Calculated properties

Within DFT (LDA), the (110) surface of zinc-blende InSb in F-43m (9.1 Å film) is found to have an E_vac − E_CBM of 4.06 eV. Experimentally, it has an electron affinity of 4.59 eV (single crystal, (110) face, photoelectric threshold minus gap).
Neutral carbon at an interstitial site in L12 WCo3 (32-atom host supercell, chemical potentials taken from the elemental phases) was studied in DFT-PBE, where its E_form equals 0.73 eV.
Within DFT-PBEsol, a substitutional tantalum impurity at the niobium site in NbWC in No. 129 (1 of 8 replaced) is found to have a substitution energy E_sub of -0.04 eV.
Within Stillinger-Weber (force field), Cd5S3Se2 in No. 160 is found to have a cell volume per atom of 25.9 Å^3/atom.
The (0001) surface of Mn3Sn in P63/mmc (4.2 Å film) was studied in DFT-PBEsol, where its average nearest-neighbor distance equals 2.520 Å, its film thickness measured between the outermost atomic centers equals 3.008 Å and its minimum distance between any two atoms equals 2.445 Å.
Within r2SCANh, a substitutional sulfur impurity at the nitrogen site (site 5 of 6) in GaAl2N3 in No. 156 (1 of 24 replaced) is found to have a calculated maximum gap around the Fermi energy of 2.414 eV, a calculated electronic gap between occupied and empty levels of 0.578 eV, a total magnetic moment per cell of 0.997 Bohr magnetons and a max. atomic spin moment ms of 0.054 Bohr magnetons. In the lab, GaAl2N3 (alloy, P63mc) shows a band gap of 4.87 eV (film, optical transmittance and reflectance).
The (100) surface of GaAl4P5 in Imm2 (5.8 Å film) was studied in HSE06@PBE, where its ionization potential equals 6.02 eV.
A neutral In vacancy (4-fold site) in CuIn5Se8 in F-43m (28-atom cell, from the pure elements) was studied in DFT-PBEsol, where its E_form equals 2.85 eV.
Within optB88-vdW, the (001) Ti5Te4 surface in No. 87 (7.4 Å thick layer) is found to have a work function of 4.22 eV.
Within DFT (LDA), neutral hydrogen at an interstitial site in Li6FeNiN4 in No. 23 (simulation box of 24 atoms) is found to have a maximum host-atom displacement of 0.325 Å.
Within revPBE+D3(BJ)+U, Li2InGaO4 in No. 164 is found to have a cell volume per atom of 12.3 Å^3/atom.
the (110) antifluorite Na2Se surface (9.7 Å thick layer) was studied in PET-OMAD-S (machine-learned potential), where its surface energy per unit area equals 0.37 J m-2.
Within r2SCAN+rVV10, the (001) rutile-type SiO2 surface (6.7 Å thick layer) is found to have an ionization potential of 7.18 eV. When SiO2 (amorphous) is measured, the ionisation energy is 9.4 eV.
WMo in No. 67 was studied in RPBE, where its DOS within ~0.4 eV of EF equals 0.534 states/eV per atom.
A neutral tellurium monovacancy (next to 3 Mo) in WMoS3Te in No. 156 (simulation box of 36 atoms) was studied in PBE+D3(BJ), where its calculated electronic gap between occupied and empty levels equals 0.000 eV.
the (100) GeSc2Se2Te2 surface in No. 44 (8.4 Å thick layer) was studied in PET-OMat-S (machine-learned potential), where its surface energy per unit area equals 0.18 J m-2.